At the r2SCAN meta-GGA level, La4Mn7CoGe4 (R3m) shows a net magnetic moment of 0.78 μB per atom.
According to HSE03, CrTaO4 (I41md) has a net magnetic moment of 0.50 μB per atom.
In experiments on Pd3Fe (Pm-3m), the saturation moment per atom is 1.09 μB (experimental moment per formula unit). According to r2SCAN meta-GGA, Pd3Fe (Pmmm, #47) has a net magnetic moment of 1.05 μB per atom.
At the r2SCAN meta-GGA level, the (100) VTiO4 surface (I-4m2, #119) (thickness t = 7.5 Å) shows a net magnetic moment of 0.17 μB per atom.
At the DFT-LDA level, MnZnTe2 (Pnnm) shows a net magnetic moment of 0.70 μB per atom.
According to r2SCAN meta-GGA, the (11-20) CoPtO2 surface (R-3m, #166) (thickness t = 8.4 Å) has a net magnetic moment of 0.15 μB per atom.
At the r2SCAN meta-GGA level, the (110) Ni2PtFe surface (Pmmm, #47) (thickness t = 6.4 Å) shows a net magnetic moment of 1.26 μB per atom.
According to WC, TiBiFeRuO6 (R3) has a net magnetic moment of 0.48 μB per atom.
At the rSCAN level, PbFCl-type PrOCl (P4/nmm) shows a net magnetic moment of 0.67 μB per atom.
At the DFT (PBEsol) level, the (111) surface of L12 FeNi3 (Pm-3m) (8.1 Å film) shows a net magnetic moment of 1.18 μB per atom.
According to r2SCAN meta-GGA, the (110) Co3Mn surface (Pmmm, #47) (thickness t = 4.0 Å) (remark: doubtful: the cells may differ in a second way, such as a distortion that only some of them made, so their differences needn't come from the stated change) has a net magnetic moment of 2.43 μB per atom.
According to DFT (PBE), Co2SrAs2 (I4/mmm, #139) has a net magnetic moment of 0.21 μB per atom.
At the DFT (PBE) level, the (001) GdN surface (Fm-3m, #225) (thickness t = 19.9 Å) shows a net magnetic moment of 3.50 μB per atom.
According to DFT (PBE), the (11-20) CuMn surface (R-3m, #166) (thickness t = 9.0 Å) (remark: not the ground state) has a net magnetic moment of 1.82 μB per atom.
At the DFT (PBE) level, the (100) surface of TiAu2 (I4/mmm) (8.5 Å film) shows a net magnetic moment of 0.18 μB per atom.
When MnNi2Sb (Fm-3m) is measured, the saturation moment per atom is 0.805 μB (low-temperature magnetization). According to r2SCAN meta-GGA, Heusler MnNi2Sb (Fm-3m) has a net magnetic moment of 1.05 μB per atom.
At the DFT (PBE) level, the (100) rutile CrO2 surface (P42/mnm, #136) (thickness t = 8.8 Å) shows a net magnetic moment of 0.67 μB per atom.
At the WC level, Mn3InC (Pm-3m) shows a net magnetic moment of 0.84 μB per atom.
According to DFT (PBEsol), SnMn3 (P63/mmc, #194) has a net magnetic moment of 1.25 μB per atom.
According to r2SCAN meta-GGA, the (001) MnLaSi2 surface (Cmcm, #63) (thickness t = 4.0 Å) has a net magnetic moment of 1.01 μB per atom.
At the DFT (PBEsol) level, AgCo3 (Pm-3m, #221) shows a net magnetic moment of 1.30 μB per atom.
According to DFT (PBEsol), a sheet of VS2 has a net magnetic moment of 0.24 μB per atom.
At the WC level, the (110) AlCuCo surface (F-43m, #216) (thickness t = 9.7 Å) (remark: doubtful: the run may have ended in a false, metastable or unconverged electronic or spin state) shows a net magnetic moment of 0.13 μB per atom.
According to HSE06 hybrid DFT, CoFeO4 (P2/m, #10) has a net magnetic moment of 0.50 μB per atom.